Crystal; Space group; experimental value; Method; Result
rock salt CsF; Fm-3m, no. 225; electronic permittivity = 2.16 (293 K), refractive index = 1.48 (at 390 nm); DFT (LDA); "average electronic part of the relative permittivity 2.529; n_∞ (orientational average) 1.590; linear birefringence (e-ray index minus o-ray index) 0.000"
orthorhombic BaAl4O7; Pmn21, no. 31; -; DFT-PBEsol; "average electronic part of the relative permittivity 2.986; strong optical absorption onset E_onset at 10 μm⁻¹ 5.730 eV; reflectivity R(λ = 589 nm) 7.831 %; n at 589 nm 1.777; 589 nm extinction coefficient 0.000; n at 193 nm 2.271"